Calculated properties

r2SCAN+D3(BJ) predicts that AgC4As3 (Ima2) has a density of states within about 0.4 eV of the Fermi level of 0.244 states/eV per atom. v2-sregTM gives NbMgSr₂O₆ (No. 12) a density of states within about 0.2 eV of the Fermi level of 0.620 states/eV per atom. HSE06 predicts that ScAg3As2O8 (C2/m) (+1.6% biaxial strain in the (100) plane) has a lattice constant a of 8.981 Å, a lattice constant b of 5.876 Å, a lattice constant c of 7.369 Å, a density of 5.537 g/cm³, a mean distance to the nearest neighbour of 1.844 Å and a shortest distance from Sc to its first shell of neighbours of 2.081 Å. PBEsol gives Na₂CsPO₄ (No. 121) a mean electron effective mass of 0.44 electron masses. LDA gives L12 Pd₃Fe ([110] axis strained uniaxially by -0.8%) a net magnetic moment of 1.1 μB per atom. In the lab, unstrained Pd3Fe (Cu3Au type (L1_2), Pm-3m) shows a saturation moment per atom of 0.975 μB. LDA gives SnWSr₄O₈ (No. 123) a density of states within about 0.4 eV of the Fermi level of 0.200 states/eV per atom. SevenNet-l3i5 (machine-learned potential) gives LiHg2AlSe4 (I-4) an elastic constant C44 of 17.93 GPa, a Poisson's ratio (Hill average) of 0.331, a longitudinal speed of sound in a polycrystal of 3.059 km/s, a transverse speed of sound in a polycrystal of 1.536 km/s and an elastic Debye temperature of 170.9 K. vdW-DF3-opt1 gives In₂Au₂Sb (No. 164) (biaxially strained by +2% in the (0001) plane) a volume of 24 Å³ per atom. r2SCAN predicts that Ag₂LaO₄ (No. 88) (biaxially strained by +0.75% in the (001) plane) has a strain normal to the (001) plane of -0.582 %. PBEsol+D3 predicts that C₃₈H₂₂ (No. 14) (under 1 GPa pressure) (remark: doubtful) has a mean electron effective mass of 3.06 electron masses. HSEsol predicts that D022 TaAl3 (I4/mmm) has a volume of 15 Å³ per atom. When it is measured, the volume is 15.75 Å³/atom (293 K, diffraction). PET-OMat-S (machine-learned potential) gives Sn₂InNi₄Sb (No. 25) a shear modulus (Hill average) of 36.75 GPa, a Young's modulus (Hill average) of 98.73 GPa, a Poisson's ratio (Hill average) of 0.343, a longitudinal speed of sound in a polycrystal of 4.178 km/s, a transverse speed of sound in a polycrystal of 2.041 km/s and an elastic Debye temperature of 267.2 K. DD-r2SCANH gives C₈H₁₂O₄ (No. 2) (under 2 GPa pressure) a calculated smallest direct gap of 7.181 eV. r2SCAN predicts that Ru₄Ta (No. 87) has a volume of 14 Å³ per atom. r2SCAN+D3(BJ)-ATM+SOC gives CdMgGe (No. 216) ([111] axis strained uniaxially by +2.25%) an energy relative to the unstrained cell of 3.295 meV/atom and a uniaxial stress, positive in tension of 2.162 GPa. PBEsol predicts that Hf4TlGaN2 (P-6m2) has a volume of 16 Å³ per atom.